Computed values

## Li2Pt5Zn5 in #35, -1% biaxial strain in the (001) plane
PET-MAD-S 1.6 (machine-learned potential) results
cell volume per atom: 16.5 Å³/atom

## AgReO4 scheelite
PBE results
cell volume per atom: 15.0 Å³/atom
expt.: volume = 14.18 Å³/atom (297 K, diffraction)

## TiSi3O8 in Cmmm
r²SCAN+D3(BJ)-ATM results
cell volume per atom: 8.4 Å³/atom

## AlBN2 in #156, -1.5% biaxial strain in the (0001) plane
PET-OMat-S (machine-learned potential) results
cell volume per atom: 8.1 Å³/atom

## Sr2Zr2Ir4Ga in #12
PET-MAD-S 1.6 (machine-learned potential) results
remark: doubtful: it relaxed to a cell whose proportions differ from the given one's by over 8%
cell volume per atom: 20.6 Å³/atom

## Sr2HfRuO6 in #124, +1.2% biaxial strain in the (001) plane
MACE-MPA-0 (machine-learned potential) results
cell volume per atom: 13.5 Å³/atom

## CrN in #139, -1% biaxial strain in the (001) plane
PBEsol results
cell volume per atom: 8.3 Å³/atom
expt.: unstrained CrN (Fm-3m): volume = 8.92 Å³/atom (diffraction)

## PtPb4 in #125
MACE-MPA-0 (machine-learned potential) results
cell volume per atom: 28.4 Å³/atom
expt.: volume = 26.55 Å³/atom (diffraction)